According to PBE+D3, Zn2GeSiN4 (space group P21) (+3% biaxial strain in the (100) plane) has a calculated Eg^dir of 2.268 eV.
At the B3LYP level, TiGeO4 (space group Cmmm) shows a calculated energy band gap of 3.08 eV.
At the HSE06@PBE level, a sheet of WMoS2Te2 (+2.4% biaxial strain in its plane) shows a calculated energy band gap of 1.39 eV.
At the PBEsol level, LiSbHf2O6 (space group I-42m) shows an a of 5.561 Å, a length of lattice vector c of 8.154 Å, a density ρ of 7.662 g/cm3, a mean nearest-neighbor separation of 2.131 Å, a d_min(Li–first shell) of 2.575 Å and a longest Li bond length in the first coordination shell of 2.780 Å.
At the PBE level, MgSnN2 (space group R3m) shows a cell volume per atom of 14.5 Å^3/atom.
According to revTPSS, the niobium vanadium oxide NbVO4 (space group Cmmm) has a density of states N(E) averaged over approximately EF ± 0.2 eV of 0.515 states/eV per atom, a spin polarization P close to the Fermi level of 93.04 % and a maximum spin magnetic moment on a single atom of 1.719 μ_B.
At the HSE06@PBE level, LaOBiS2 (space group P4/nmm) (+1.5% uniaxial strain along [110], other dimensions held) shows a calculated energy band gap of 1.29 eV. When unstrained LaOBiS2 (layered BiS2-type, P4/nmm) is measured, the band gap is 1.1 eV (ceramic, 300 K, ultraviolet photoemission).
According to r2SCAN+D3(BJ)-ATM, LiHgB2C2 (space group P-3m1) (at 8 GPa) has a density of states N(E) averaged over approximately EF ± 0.2 eV of 0.223 states/eV per atom.